First-principles data

In experiments on WS2 (R3m), the ionisation energy is 5.74 eV (film, 1 layer).
Task: estimate the DFT-PBE result for an isolated sheet of rhombohedral tungsten disulfide (number of layers: 1).
Answer: ionization potential 5.57 eV

Task: estimate the DFT-r2SCAN result for the tetragonal lanthanum vanadate (100) surface (d_slab = 11.3 Å).
Answer: ionization potential 7.31 eV

Task: estimate the r2SCAN+rVV10 result for an isolated sheet of BiSbSe3 (space group R3m) (number of layers: 1) (remark: doubtful).
Answer: ionization potential 5.92 eV

Task: estimate the HSE06@PBE result for the SrBiSbO6 (11-20) surface (space group P312) (d_slab = 8.2 Å).
Answer: ionization potential 8.24 eV

Task: estimate the DFT-PBE result for the (11-20) surface of MgHgZnTe3 (space group P3m1) (4.5 Å film).
Answer: ionization potential 5.42 eV

Task: estimate the DFT-HSE06 result for the (11-20) surface of Cd2SeTe (space group P3m1) (9.1 Å film).
Answer: ionization potential 6.12 eV

Task: estimate the DFT-PBEsol result for a film with its surfaces parallel to the (001) planes of tin dioxide (approx. thickness 8 Å, Si instead of the outermost Sn).
Answer: ionization potential 7.73 eV

Task: estimate the DFT-PBE result for the lanthanum yttrium oxide (11-20) surface (space group P3m1) (d_slab = 7.6 Å).
Answer: ionization potential 4.18 eV

Q: What does revPBE give for the (11-20) surface of Cd2SSe (space group R-3m) (7.9 Å film)?
A: The ionization potential is 5.09 eV.

Task: estimate the DFT-HSE06 result for the SnSi2Ge3 (11-20) surface (space group P3m1) (slab thickness 6.0 Å, H-passivated).
Answer: ionization potential 5.05 eV

In the lab, GaN (P63mc) shows an ionisation energy of 7.5 eV (p-type; sum of electron affinity and band gap).
Task: estimate the DFT-PBE result for the cubic gallium nitride (110) surface (d_slab = 8.0 Å).
Answer: ionization potential 5.74 eV

Q: What does BLYP give for the (110) surface of Lu2Si2O7 (space group C2/m) (5.3 Å film)?
A: The ionization potential is 5.97 eV.

Q: What does RPBE give for the ordered Hf0.5Ti0.5O2 (100) surface (space group C2/m) (d_slab = 15.1 Å)?
A: The ionization potential is 5.60 eV.

Q: What does HSE06@PBE give for the ordered Na0.5Li0.5C (100) surface (space group Imm2) (d_slab = 4.1 Å)?
A: The ionization potential is 5.63 eV.

Q: What does DFT-PBEsol give for the MgCdZnO3 (010) surface (space group Cm) (d_slab = 5.0 Å)?
A: The ionization potential is 5.55 eV.

Task: estimate the PW91 result for the (11-20) surface of Li2TaSbO6 (space group R-3) (5.2 Å film).
Answer: ionization potential 6.69 eV

Q: What does HSE06@PBE give for the (11-20) surface of Al2PAs (space group P3m1) (3.9 Å film)?
A: The ionization potential is 6.29 eV.

Q: What does HSE06@PBE give for the CdHgZnTe3 (010) surface (space group Cm) (d_slab = 4.6 Å)?
A: The ionization potential is 5.75 eV.

Q: What does DFT-PBEsol give for a sheet of NbSe2Br2?
A: The ionization potential is 5.20 eV.

Q: What does DFT-PBEsol give for neutral V_{Se} in a sheet of ordered GeS0.5Se0.5 (supercell of 32 atoms) (remark: doubtful)?
A: The ionization potential is 4.56 eV.

Task: estimate the PBE+D3(BJ) result for a sheet of InGa5Se6 (space group Cm) (1 layer).
Answer: ionization potential 5.85 eV

Task: estimate the PBE+D3 result for a sheet of GaAlTe2 (space group P3m1) (3 layers) (remark: doubtful).
Answer: ionization potential 4.81 eV

Q: What does r2SCAN+D3(BJ) give for an isolated sheet of HfPt3Se4Te4 (space group P3m1) (number of layers: 1) (remark: doubtful)?
A: The ionization potential is 5.56 eV.

When SiO2 (amorphous) is measured, the ionisation energy is 9.4 eV.
Q: What does PBE+D3 give for the silica (110) surface (space group I-4) (d_slab = 6.3 Å)?
A: The ionization potential is 8.14 eV.